DFT results

Within r2SCAN+U+rVV10, MnOs2F12 [P-1] is found to have a volume of 13.2 Å³ per atom.
Sr3Nb4O12 [Im-3] was studied in r2SCAN, where its volume equals 13.4 Å³ per atom.
Within r2SCAN+rVV10, HgNpCl5 [P-1] is found to have a volume of 29.8 Å³ per atom.
A random mixed crystal of Ni0.233Rh0.767Al [Pm-3m] was studied in r2SCAN, where its volume equals 12.9 Å³ per atom.
A random alloy of In0.933B0.067As [F-43m] was studied in r2SCAN+rVV10, where its volume equals 26.9 Å³ per atom.
Nb2S3 [P21/m] was studied in r2SCAN, where its volume equals 18.2 Å³ per atom.
Within r2SCAN+rVV10, WSeS [P-3m1] is found to have a volume of 19.4 Å³ per atom.
Within r2SCAN, NbCoP [Pnma] is found to have a volume of 12.7 Å³ per atom.
A random alloy of Hf0.75Sc0.25B2 [P6/mmm] was studied in r2SCAN, where its volume equals 9.9 Å³ per atom.
Within r2SCAN+rVV10, ordered Hg0.5Zn0.5Te [I-42d] is found to have a volume of 31.1 Å³ per atom.
Within r2SCAN, a random mixed crystal of Ta0.75Cr0.25 [Im-3m] is found to have a volume of 16.8 Å³ per atom.
A random alloy of VNbO5 [C2/c] was studied in r2SCAN, where its volume equals 11.2 Å³ per atom.
Within r2SCAN+U+rVV10, Mn4SiO4(TeO3)Br2 [P21/m] is found to have a volume of 15.2 Å³ per atom. In the lab, Mn4SiO4(TeO3)Br2 (P21/m) shows a volume of 15.41 Å³/atom (293 K, diffraction).
Within r2SCAN+rVV10, SrMgSbBr [R-3m] is found to have a volume of 31.7 Å³ per atom.
Within r2SCAN, La3B2N4 [Immm] is found to have a volume of 14.2 Å³ per atom.
A random alloy of SrZr0.5Sn0.5O3 [Pnma] was studied in r2SCAN, where its volume equals 13.6 Å³ per atom.